According to HSE, GaAl₃AsBi₃ (P3m1) has a mean density of states in a window of roughly ±0.2 eV centred on EF of 0.037 states/eV per atom, a Hill-averaged shear modulus GH of 27.50 GPa, a VRH Young's modulus of 69.47 GPa, a stiffness matrix element C11 of 86.80 GPa, a stiffness matrix element C12 of 33.13 GPa and a stiffness matrix element C13 of 23.04 GPa. At the r²SCAN level, Al₂WO₆ (P3̄1m) (under biaxial strain of -3.6% in the (0001) plane) shows an atomic volume of 8.9 Å³/atom. At the GGA-PBEsol level, SrZn₂AgGa (I4mm) shows an atomic volume of 20.4 Å³/atom. According to revPBE0, aluminum orthoniobate (Pnc2) has a lowest Γ-point phonon frequency excluding acoustic modes (imaginary reported as negative) of 145.4 1/cm. According to HSE, HfAg₅ (P6̄2m) has an atomic volume of 18.1 Å³/atom. At the rVV10 level, AsSeCl (P3m1) (remark: without LO-TO splitting) shows a highest optical phonon frequency at Γ of 259 1/cm. According to GGA-PBEsol, BaCa3O4 (Cmmm) has a formation energy of -2.83 eV atom⁻¹. According to r²SCAN, CdSnAs2 (P-4m2) (+2.4% biaxial strain in the (001) plane, other dimensions held) has an average nearest-neighbor distance ⟨dNN⟩ of 2.680 Å, a distance from tin to the closest atom in its first coordination shell of 2.689 Å and a maximum first-shell bond length around tin of 2.689 Å. At the PBEsol+D3(BJ) level, CdZnTe2 (P-4m2) shows a total energy with respect to the R3m structure of -7.98 meV/atom. According to HSEsol, Cd2SnS2Te (P3m1) (on the lattice of Pb2SnS2Te) has a calculated bandgap of 0.39 eV. At the vdW-DF3-opt1 level, Zn2NH (R-3m) shows a formation energy of 0.29 eV atom⁻¹. At the GGA-PBEsol level, VPd2Zn (Fmmm) shows a magnetic moment per atom of 0.00 μB/atom. According to GGA-PBEsol, Mg₂Pd (I4/mcm) has a room-temperature resistivity of 7.5 uOhm cm. According to GGA-PBEsol, Ir₃Ga₂B (Pmm2) has a bulk modulus B0 of 254 GPa. According to r²SCAN+SOC, ordered CuGaS₀.₅Te₁.₅ (C2) (shear strain of +3.6% between the [100] and [010] directions) has an E_strained − E_unstrained of 4.221 meV/atom and a shear stress τ of 1.507 GPa. When unstrained Sn (Fd-3m) is measured, the volume is 34.19 Å³/atom (diffraction). According to r²SCAN, alpha-elemental tin (under biaxial strain of +2.4% in the (001) plane) has an atomic volume of 36.3 Å³/atom. According to HSE06+BSE, La2Zr2O7 (Fd-3m) (remark: doubtful) has a binding energy of the first direct exciton of 0.580 eV and a refractive index n at 589 nm with electron-hole interaction of 2.086. At the OFR2 level, Y2TeSe (P4mm) (on the lattice of In2TeSe) shows a mean density of states in a window of roughly ±0.2 eV centred on EF of 0.563 states/eV per atom and an average vF of 5.125 10⁵ m/s. According to GGA-PBEsol, RbIrSe2 (R3m) has a hole eff. mass (directional harmonic avg.) of 0.867 m_e, a Hill-averaged shear modulus GH of 33.17 GPa, a VRH Young's modulus of 84.56 GPa, a stiffness matrix element C11 of 132.8 GPa and a stiffness matrix element C12 of 49.25 GPa. According to r²SCAN+D3(BJ), Se (R-3) has a total energy with respect to the C2/c structure of -47.25 meV/atom. According to r²SCAN, Sc₂WB₆ (P6/mmm) (remark: without LO-TO splitting) has a highest optical phonon frequency at Γ of 868 1/cm. At the r²SCAN level, ordered InAl₀.₅Ga₀.₅BP₃ (P1) shows an atomic volume of 18.6 Å³/atom. According to SCAN+rVV10, In₂ScAsS₃ (Cm) has a formation energy of -0.93 eV atom⁻¹. At the HSE level, AgAuCuSbTe₄ (P222) shows a lowest Γ-point phonon frequency excluding acoustic modes (imaginary reported as negative) of -30.52 1/cm. According to HSEsol, CsNaPdH₂ (R3m) has a calculated smallest valence-to-conduction band gap at the same k-point of 2.490 eV. According to AM05, wurtzite-derived Mg2SbN3 (Cmc21) (-0.8% uniaxial strain along [001]) has a calculated bandgap of 1.62 eV. According to HSE12s+SOC, RbTlO (R3m) has a stiffness matrix element C33 of 57.45 GPa, a stiffness matrix element C44 of 11.09 GPa, a ν_VRH of 0.324, a polycrystalline longitudinal sound velocity of 2.490 km s⁻¹, a polycrystalline shear wave velocity of 1.271 km s⁻¹ and a Debye characteristic temperature from elastic data of 147.1 K. At the optB88-vdW level, Nb₄AuSiC₂ (P6̄m2) shows a mean density of states in a window of roughly ±0.2 eV centred on EF of 0.561 states/eV per atom. At the GGA-PBEsol level, Re₂CoZn (P4mm) shows an atomic volume of 13.1 Å³/atom. According to WC, Ba2MgCd3Ge4 (C222) (+1% biaxial strain in the (001) plane) (remark: doubtful) has a mean density of states in a window of roughly ±0.2 eV centred on EF of 0.381 states/eV per atom. At the HISS level, W₂PtPd₃ (Pmm2) shows a mean density of states in a window of roughly ±0.2 eV centred on EF of 0.370 states/eV per atom. At the HSE level, Ag₂As (P4/nmm) (remark: doubtful: it includes the strain energy of another functional's geometry) shows a formation energy of 0.13 eV atom⁻¹.